DFT results

When Mg4BiAsN6 in Cm is calculated with PET-OMat-S+D3(BJ) (machine-learned potential), the mean atomic volume is 13.3 Å3/atom.

When Hf2CuGa in Fm-3m is calculated with vdW-DF3-opt2, the mean atomic volume is 17.1 Å3/atom.

When Ti2NbAl9 in P-3m1, No. 164 is calculated with PET-OMAD-S (machine-learned potential), the mean atomic volume is 15.5 Å3/atom.

We ran HSE06 on Ba2PdO4 in Cmmm and found that its mean atomic volume is 19.1 Å3/atom.

We ran r2SCAN on Fr2AuCl5 in P4/mmm, No. 123 (remark: doubtful: it relaxed to a cell whose proportions differ from the given one's by over 8%) and found that its mean atomic volume is 36.9 Å3/atom.

When CuGaSiSe4 in I-4, No. 82 is calculated with PET-OMAD-S (machine-learned potential), the mean atomic volume is 22.6 Å3/atom.

When YLuO4 in C2/m, No. 12 is calculated with PBEsol, the mean atomic volume is 12.3 Å3/atom.

When Ba2TeH2 in I4/mmm, No. 139 is calculated with PBEsol, the mean atomic volume is 25.6 Å3/atom.

We ran HSEsol on Hf2Zr2P in P-3m1, No. 164 and found that its mean atomic volume is 21.0 Å3/atom.

When Ba2H2AtCl in P4mm is calculated with SCAN+rVV10, the mean atomic volume is 27.6 Å3/atom.

We ran PBEsol on zinc-blende AlN (-1.5% biaxial strain in the (001) plane) and found that its mean atomic volume is 10.3 Å3/atom. As measured, unstrained AlN (P63mc) has a volume of 10.43 Å³/atom (diffraction).

We ran HSE12s on Cd5ZnSSe5 in R3 (-1% biaxial strain in the (0001) plane) and found that its mean atomic volume is 27.0 Å3/atom.